LDA gives In2B2As3Sb in Fmm2 (at 0.5 GPa) a DOS within ~0.2 eV of E_F of 0.056 states/eV per atom.
GFN1-xTB (tight binding) predicts that trigonal ordered AlP0.5As0.375Sb0.125 in P3m1 (remark: without LO-TO splitting) has a highest-frequency Γ mode without LO–TO splitting of 464 cm-1.
LAK predicts that trigonal Ga3BN2P2 in P3m1 has a computed band gap of 0.00 eV.
HSE06 predicts that monoclinic Cu4ReTe3Se in Cm (at the lattice parameters of Cu4MnTe3Se) has a largest atomic spin magnetic moment of 2.449 μ_B.
PBEsol gives ZrTiO4 in I41md (at 12 GPa) an average volume per atom of 11.0 Å³/atom.
PBEsol gives hexagonal Y3Ni2MnAl3 in P-62m a magnetic moment per atom of 0.33 μ_B/atom.
r2SCAN predicts that monoclinic ordered Zn0.375Cd0.625S in Pm has a formation enthalpy of -0.85 eV per atom.
LAK gives cubic RbNiF3 in Pm-3m (at the lattice parameters of KNiF3) a largest atomic spin magnetic moment of 1.724 μ_B.
HSE06 predicts that monoclinic Pd4In3Sn3 in P2/c (remark: doubtful: it includes the strain energy of another functional's geometry) has a formation enthalpy of -0.55 eV per atom.
r2SCAN gives gamma-Nb4N3 in I4/mmm an average volume per atom of 11.9 Å³/atom.
HSE06 predicts that tetragonal Rh5GaP in P4/mmm has an incompressibility of 247 GPa.
PBEsol gives monoclinic MoPO5 in C2/c (at 6 gigapascals) a largest atomic spin magnetic moment of 0.812 μ_B.
PBEsol gives ZrW2 in P63/mmc (on the lattice of TiW2) a single-crystal elastic constant C33 of 433.1 GPa, a single-crystal elastic constant C44 of 77.06 GPa, a Poisson's ratio (Hill) of 0.352, a polycrystalline longitudinal sound velocity of 5.309 km/s, a transverse elastic wave velocity in the polycrystal of 2.537 km/s and a θ_D from the mean sound velocity of 331.0 K.
HSE06 predicts that chalcopyrite CuGaSe2 in I-42d has a cell parameter a of 5.649 angstrom, a unit cell dimension c of 11.11 angstrom, a calculated density of 5.457 g cm⁻³, an average nearest-neighbor distance of 2.430 angstrom, a shortest Cu–neighbor distance in the first coordination shell of 2.437 angstrom and a longest Cu–X distance (X = first-shell neighbor) of 2.437 angstrom. When it is measured, a = 5.596, c = 11.004 Å (298 K, X-ray diffraction) and the density is 5.57 g/cm³ (chalcopyrite, 298 K).
PET-OMat-S (machine-learned potential) predicts that tetragonal Ni3Sb in I4/mmm has an average volume per atom of 12.9 Å³/atom. Experimentally, Ni3Sb (Pmmn) has a volume of 13.02 Å³/atom (diffraction).
PBEsol+D3 gives triclinic AuHSe in P-1 (remark: doubtful: it includes the strain energy of another functional's geometry) a formation enthalpy of 0.13 eV per atom.
HSE06+D3 predicts that triclinic Pb4H6Cl10Si4 in P-1 (at 4.5 gigapascals) has a calculated density of 4.497 g cm⁻³, an average nearest-neighbor distance of 1.917 angstrom, a shortest Pb–neighbor distance in the first coordination shell of 1.738 angstrom, a longest Pb–X distance (X = first-shell neighbor) of 1.752 angstrom and a relative change in volume ΔV/V_0 of -28.02 %.
BEEF-vdW predicts that rhombohedral Ag4Al in R-3m (at the lattice parameters of Ag4Sn) has a DOS within ~0.2 eV of E_F of 0.318 states/eV per atom.
PBEsol predicts that orthorhombic AgInSe2 in Pmn21 has an average volume per atom of 27.6 Å³/atom. In the lab, AgInSe2 (I-42d) shows a volume of 27.00 Å³/atom (diffraction).
rev-vdW-DF2 predicts that monoclinic Mo3PtS4Te4 in P2/m has a computed band gap of 0.00 eV.
HSE06 predicts that monoclinic HfNiSi3 in P2/m ((100) plane strained biaxially by +0.8%) has an average volume per atom of 14.8 Å³/atom.
HSE06 gives tetragonal LaAu4Sn3 in P4/mmm a DOS within ~0.2 eV of E_F of 0.302 states/eV per atom.
PBEsol gives monoclinic KAlSe2 in C2/c an average distance from the Al site to its 4 nearest neighbors of 2.402 angstrom.
HSE06 predicts that YTlB2O6 in R-3 has an average volume per atom of 11.7 Å³/atom.